At the DFT-r2SCAN level, ordered Cs₀.₅Li₀.₅Te (No. 194) (pressure: 1.5 GPa) shows a volume of 37.5 Å³ per atom. According to DFT-r2SCAN, ZrNiCu (No. 189) (+1.5% [11̄00] uniaxial strain) has a volume of 14.8 Å³ per atom. At the DFT-PBEsol level, PbH₂GeO₄ (No. 122) (pressure: 6 GPa) shows a volume of 10.9 Å³ per atom. At the DFT-PBE level, Sn2GeSiO8 (Cmm2) (-3.6% biaxial strain in the (010) plane, other dimensions held) shows a hole eff. mass (directional harmonic avg.) of 1.574 m_e. At the DFT (LDA) level, ordered AlSe₀.₅S₀.₅ (No. 187) shows a hole eff. mass (directional harmonic avg.) of 0.475 m_e. At the DFT-PBEsol level, ordered Ga₀.₅In₁.₅O₃ (No. 6) (uniaxial strain ∥ [100]: +3%, transverse dimensions constant) shows a strain energy of 8.176 meV atom⁻¹ and an applied uniaxial stress (σ > 0 for tension) of 7.225 GPa. At the PET-OMat-S (machine-learned potential) level, HfW₂VSi₄ (No. 6) shows a volume of 14.8 Å³ per atom. According to PBEsol+D3(BJ), LiCuS (No. 216) has a volume of 13.2 Å³ per atom. According to DFT-PBE, PbHfO₃ (No. 55) (-1% [010] uniaxial strain) has a calculated minimum direct band gap of 2.780 eV. In the lab, unstrained PbHfO3 (perovskite, Pbam) shows a band gap of 3.4 eV (optical measurement). According to MACE-MPA-0+D3(BJ) (machine-learned potential), AlOCl (No. 59) (-2% [100] uniaxial strain) (remark: without LO-TO splitting) has a highest phonon wavenumber at q = 0 (without LO–TO splitting) of 768 cm-1. According to DFT-r2SCAN, an atomically thin sheet of NbReS₄ has a valence band maximum below the vacuum level of 5.97 eV. At the RPBE level, InGa₂Al₃N₆ (No. 156) shows a calculated minimum direct band gap of 1.356 eV. At the MACE-MPA-0 (machine-learned potential) level, L12 Fe₃Ga (No. 221) (-0.75% (001) biaxial strain) shows a volume of 12.2 Å³ per atom. Experimentally, unstrained Fe3Ga (Pm-3m) has a volume of 12.45 Å³/atom (diffraction). According to PET-OMat-S (machine-learned potential), WC-type NbN (pressure: 8 GPa) has a volume of 10.8 Å³ per atom. In experiments on NbN (P-6m2) at ambient pressure, the volume is 10.44 Å³/atom (diffraction). According to DFT-r2SCAN, In₃P₂As (No. 156) (-0.5% (0001) biaxial strain) has a calculated band gap Eg of 0.63 eV. At the DFT (LDA) level, ordered Sn₀.₂₅Si₀.₇₅C (No. 215) (-3.6% [111] uniaxial strain) (remark: without LO-TO splitting) shows a highest phonon wavenumber at q = 0 (without LO–TO splitting) of 825 cm-1.